First-principles data

Calculations on LaLuO3 in Pnma (-3.6% biaxial strain in the (100) plane, other dimensions held) with HSE06@PBE (remark: doubtful: a single step from semilocal orbitals may not be sound here) yield a calculated Eg^dir of 7.512 eV. In experiments on unstrained LaLuO3 (perovskite, Pnma), the optical gap is 5.6 eV.
Calculations on ordered Cd0.625Hg0.375S in P3m1 (P3m1 order with 12% unlike pairs) with HSE06 yield a calculated Eg^dir of 0.943 eV and a median ħω of optical transitions of 5.659 eV.
With HSE06, we obtain for Cs2Hg2Te3 in C2/m a calculated Eg^dir of 0.967 eV.
Calculations on B-Ta2O5 in C2/c (+0.75% uniaxial strain along [100]) with evGW0@r2SCAN yield a calculated Eg^dir of 5.118 eV. As measured, unstrained Ta2O5 (Amm2) has a band gap of 4.0 eV (powder, diffuse reflectance).
Calculations on AgTaI6 (silver tantalum iodide) in C2/m (on the lattice of NaTaI6) with LDA (remark: doubtful: the gap is so narrow that the bands may be crossed or inverted) yield a calculated Eg^dir of 0.110 eV.
Calculations on a sheet of PbI2 (-0.5% biaxial strain in its plane) with HSE06@PBE yield a calculated Eg^dir of 3.572 eV.
Calculations on NaLiHgTe2 (sodium lithium mercury telluride) in I-4m2 with LC-ωPBE yield a calculated Eg^dir of 5.354 eV.
With HSE06, we obtain for BaSrBi4O12 in C2/m a calculated Eg^dir of 2.763 eV.
Calculations on Al1 Ge1 O6 Ta1 in P42nm (+2% uniaxial strain along [001]) with BEEF-vdW yield a calculated Eg^dir of 2.097 eV.
Calculations on Hg2 Pb1 S2 Se1 in C2 (on the lattice of CdHg2S2Se) with HSE06 yield a calculated Eg^dir of 1.855 eV.
Calculations on Cu2TiSe2Te in Imm2 (+3% biaxial strain in the (001) plane) with HSE06 yield a calculated Eg^dir of 1.439 eV, a ΔE vs. the undeformed cell of 6.614 meV/atom and a mean biaxial stress (tension positive) of 1.683 GPa.
Calculations on RbLuO2 (rubidium lutetium oxide) in R-3m (on the lattice of RbScO2) with PBEsol0 yield a calculated Eg^dir of 5.953 eV.
Calculations on 2H-ScCuO2 in P63/mmc (+3.6% shear strain between [1-100] and [11-20]) with PBEsol+U yield a calculated Eg^dir of 3.153 eV. Measurements on unstrained ScCuO2 (3-layer polytype, R-3m) find an optical gap of 3.88 eV (powder, UV-vis absorption spectra).
With PBEsol, we obtain for Lu6WO12 (lutetium tungsten oxide) in R-3 a calculated Eg^dir of 2.726 eV.
Calculations on KTaO3 in Pm-3m with LMBJ yield a calculated Eg^dir of 4.447 eV. Experiment gives it a smallest direct gap of 4.15 eV (295 K, spectroscopic ellipsometry).
Calculations on B1 Ga2 N3 in Imm2 (at 2.5 GPa) with evGW@r2SCAN yield a calculated Eg^dir of 4.685 eV.
Calculations on Rb2ZrBr5Cl in I4mm with HSE06 yield a calculated Eg^dir of 3.960 eV.
Calculations on Nb3VO10 in Pm with AK13 yield a calculated Eg^dir of 2.207 eV.
With DD-RSH-CAM, we obtain for ordered BeS0.5Se0.5 in I-42d a calculated Eg^dir of 4.120 eV.
Calculations on Pb1 S2 Se2 Zn3 in Pmm2 with HSE12s yield a calculated Eg^dir of 2.295 eV.
With HSE06+D3(BJ), we obtain for BiS2 (bismuth disulfide) in C2/m (-1.6% uniaxial strain along [001]) a calculated Eg^dir of 1.902 eV.
Calculations on Cs2YScS4 (cesium yttrium scandium sulfide) in P-3m1 with DD-PBE0 yield a calculated Eg^dir of 3.806 eV.
With HLE17, we obtain for La2Sn2O7 in Fd-3m (+3% uniaxial strain along [110]) a calculated Eg^dir of 2.983 eV. Experiment gives unstrained La2Sn2O7 (cubic, Fd-3m) an optical gap of 3.93 eV (hydrothermal powder, 13 nm crystallites, from absorption edge, UV-vis diffuse reflectance).
With GW (G0W0 from HSE06), we obtain for Rb4CdAs2 (rubidium cadmium arsenide) in R-3m a calculated Eg^dir of 1.743 eV.
With PBEsol, we obtain for Al4 As5 In2 Sb1 in P3m1 (on the lattice of In2Al4P5Sb) a calculated Eg^dir of 0.741 eV.
Calculations on Cd3PbS2Te2 in R3m (on the lattice of Cd3HgS2Te2) with HISS+SOC yield a calculated Eg^dir of 1.442 eV.
With GLLB-SC, we obtain for Pb2BiTaO6 (lead bismuth tantalum oxide) in C2/m a calculated Eg^dir of 4.002 eV.
With rSCAN, we obtain for OsO4 in I-42m (at 2 GPa) a calculated Eg^dir of 3.652 eV.
Calculations on C18H14O2S2 in P-1 (at 1 GPa) with r2SCAN+D3(BJ) yield a calculated Eg^dir of 1.147 eV.
With evGW@r2SCAN, we obtain for ScGaF6 (scandium gallium fluoride) in R-3 a calculated Eg^dir of 13.06 eV.
With HSE06, we obtain for C4H7BrINTe2 in Cc (at 9 GPa) a calculated Eg^dir of 2.156 eV and a reciprocal of the direction-averaged inverse hole effective mass of 1.427 m_0.
Calculations on B1 In3 N8 Y4 in P3m1 (at 2.5 GPa) with r2SCAN yield a calculated Eg^dir of 0.605 eV.